DFT results

| compound | space group | system | expt. | functional | remark | result |
|---|---|---|---|---|---|---|
| Ta2WMoP4 | P-6m2 | (11-20) surface, 8.1 Å film | - | HSE06 | - | mean density of states in a window of roughly ±0.2 eV centred on EF 0.601 states/eV per atom |
| (100)-oriented AlPt5 surface | #12 | 22.9 Å film | - | MEAM (force field) | - | E_surf 2.32 J/m^2 |
| Na5O6Pu | #12 | neutral antisite plutonium on the sodium sublattice (site 2 of 3), 36-atom cell | - | PBEsol | - | average outward displacement of the defect's nearest neighbors -0.275 angstrom; maximum atomic displacement in the host lattice 0.354 angstrom |
| Al3Cu2 | #164 | beryllium replacing copper, 1 in 12 | - | PBEsol | - | substitutional energy 1.13 eV |
| Zr6SiSb2 | P31m | Ta substituting for Zr (12-fold site), 1 in 18 | - | WC | - | mean density of states in a window of roughly ±0.4 eV centred on EF 0.726 states/eV per atom |
| HgSe2Te | #12 | neutral antisite tellurium on the mercury sublattice, 36-atom cell, from the pure elements | - | rVV10 | doubtful | energy of formation 0.84 eV |
| ordered Ga0.75Al0.25P0.5As0.5 | #42 | sulfur replacing phosphorus, 1 in 8 | - | PBEsol | - | calculated largest Eg near the Fermi energy 0.993 eV; calculated E_gap (HOMO-LUMO) 0.000 eV |
| (0001)-oriented Ir3V surface | #194 | 6.5 Å film | - | r2SCAN+SOC | - | vacuum work function 5.41 eV |
| CdCo3N | #221 | oxygen replacing nitrogen, 25% O | - | LDA | - | mean density of states in a window of roughly ±0.4 eV centred on EF 1.162 states/eV per atom; spin polarization near the Fermi level -43.64 %; total spin magnetic moment of the cell 11.84 Bohr magnetons; maximum site-projected spin moment 1.031 Bohr magnetons |
| Si2Y3 | #127 | - | - | HSEsol | - | mean density of states in a window of roughly ±0.4 eV centred on EF 0.615 states/eV per atom |
| Cs4HgP2 | R-3m | - | - | HSE06 | - | unit cell dimension a 6.248 angstrom; lattice constant c 28.38 angstrom; volumetric mass density 4.123 g/cm³; average nearest-neighbour interatomic distance 3.089 angstrom; shortest interatomic contact 2.397 angstrom |
| Ag2Al7La3 | #166 | - | - | r2SCAN | - | mean density of states in a window of roughly ±0.4 eV centred on EF 0.388 states/eV per atom |
| trirutile O6V2W | - | - | ordered moment 0.9 μB (for V, neutron powder diffraction) | HSEsol | - | total spin magnetic moment of the cell 8 Bohr magnetons; maximum site-projected spin moment 1.620 Bohr magnetons |
| C4CuN4Ni | - | neutral antisite carbon on the nitrogen sublattice in a sheet, 20-atom cell, from the pure elements | - | PBEsol | - | energy of formation 3.79 eV |
| ordered SnS1.25Te0.75 | #156 | chlorine replacing sulfur (site 4 of 5), 1 in 15 | - | HSEsol | - | mean density of states in a window of roughly ±0.4 eV centred on EF 0.276 states/eV per atom |
| YSc3In2N6 | P2/m | neutral Sc vacancy (site 1 of 2), 24-atom cell | - | DD-r2SCANH | - | calculated largest Eg near the Fermi energy 1.325 eV; calculated E_gap (HOMO-LUMO) 0.000 eV; total spin magnetic moment of the cell 2.999 Bohr magnetons; maximum site-projected spin moment 0.381 Bohr magnetons |
| Hf3Y4 | #139 | - | - | HSE06 | - | calculated band gap 0.00 eV |
| ordered TiSi0.75Ge0.25 | #10 | - | - | optB88-vdW | - | mean density of states in a window of roughly ±0.4 eV centred on EF 0.587 states/eV per atom |
| L1₂-ordered AgPt3 | - | vanadium replacing silver, 1 in 8 | - | r2SCAN | doubtful | substitutional energy -2.30 eV |
| Se2TeY4 | #166 | phosphorus replacing selenium, 12.5% P | - | LDA | - | mean density of states in a window of roughly ±0.4 eV centred on EF 0.652 states/eV per atom |
| Cd3HgS3Se | R3m | Bi substituting for Hg, 1 in 4 | - | r2SCAN | - | unit cell dimension a 4.239 angstrom; lattice constant c 41.83 angstrom; mean distance between the dopant and its 4 nearest neighbours 2.754 angstrom; ΔV/V (per-atom volumes) 2.500 % |
| Ru2Pt3 | R-3m | (10-11) surface, 9.4 Å film | - | v2-sregTM | - | vacuum work function 5.11 eV |
| Cd5HgO6 | #12 | zinc replacing cadmium (site 2 of 3), 1 in 15 | - | PBEsol | doubtful: the average over energy may be far from the value at the Fermi level itself, and can even change the other way | mean density of states in a window of roughly ±0.4 eV centred on EF 0.284 states/eV per atom |
| MgPt2 | #141 | neutral antisite platinum on the magnesium sublattice, 24-atom cell, Mg-rich | - | r2SCAN | - | energy of formation 2.67 eV |